Calculated properties

With PET-MAD-S 1.6 (machine-learned potential), we obtain for simple cubic Ge a B0 of 71 GPa. Experimentally, Ge (diamond structure, Fd-3m) has a bulk modulus of 77 GPa (single crystal). Calculations on MoWS4 (C2/m) (+1% biaxial strain in the (100) plane) with GFN1-xTB (tight binding) yield a calculated bandgap energy of 1.79 eV. In experiments on unstrained MoWS4 (alloy, P63/mmc), the band gap is 1.4 eV (photoluminescence at ambient conditions).